formula & symmetry & case & experiment & method & result \\
\hline
Pb$_{2}$BiNbO$_{6}$ & Amm2 & - & - & HSE06@PBE & calculated minimum direct band gap 2.822 eV \\
PbBr$_{2}$ & Pnma & +1% [100] uniaxial strain & - & optB88-vdW & calculated minimum direct band gap 2.554 eV \\
ScAlN$_{2}$ & P4/mmm & +1.6% biaxial strain parallel to (100) & - & GGA-PBEsol & cell volume per atom 10.2 Å³/atom \\
ZrZn2Al & P4/mmm & on the lattice of ZrZn2Ga & - & GGA-PBEsol & Debye temperature (elastic) 451.1 K \\
Ag$_{2}$Br$_{3}$ & R$\bar{3}$c & - & - & SevenNet-0 (machine-learned potential) & cell volume per atom 27.2 Å³/atom \\
ZrS$_{2}$ & P$\bar{3}$m1 & - & - & PBE+D3(BJ) & calculated minimum direct band gap 1.395 eV \\
ScInO$_{3}$ & R32 & +3% biaxial strain parallel to (0001) & - & GGA-PBE & m$_{e}$* 0.31 m0 \\
Pb$_{3}$ZrTi$_{2}$O$_{9}$ & P$\bar{3}$m1 & - & - & SevenNet-l3i5 (machine-learned potential) & elastic stiffness coefficient c$_{44}$ 64.30 GPa; Poisson's ratio (Voigt–Reuss–Hill average) 0.245; polycrystalline longitudinal sound velocity 5.104 km/s; polycrystalline transverse sound velocity 2.968 km/s; Debye temperature (elastic) 411.7 K \\
InGaPSb & R3m & - & - & GGA-PBE & cell volume per atom 28.4 Å³/atom \\
PbGeO$_{2}$ & Cmc2$_{1}$ & - & - & rev-vdW-DF2 & E$_{form}$ -1.23 eV per atom \\
GaInN$_{2}$ & P$\bar{4}$m2 & external pressure of 1.5 GPa & In0.5Ga0.5N (alloy, wurtzite, P63mc): band gap = 1.75 eV (film, 295 K, optical absorption) & GGA-PBEsol & calculated E$_{g}$ 0.40 eV \\
W$_{2}$GeSi$_{3}$ & Amm2 & -2.25% (001) biaxial strain, out-of-plane dimension fixed & - & GGA-PBEsol & E$_{strain}$ 25.48 meV per atom; direction-averaged in-plane stress σ$_{ip}$ (positive for tension) -13.71 GPa \\
LaZrNO$_{2}$ & Pmma & external pressure of 5 GPa & - & revPBE & m$_{e}$* 0.51 m0 \\
beta-NbRu & - & - & - & RPBE & DOS near E$_{F}$ (about ±0.2 eV) 1.655 states/eV per atom; ⟨v$_{F}$⟩ 3.211 10⁵ m/s \\
V$_{2}$OSeI$_{2}$ & P4mm & - & - & SevenNet-0 (machine-learned potential) & lowest optical-branch frequency at the BZ center (negative for an imaginary mode) -325.7 cm^-1 \\
D022 TaGa$_{3}$ & - & - & - & WC & calculated E$_{g}$ 0.00 eV \\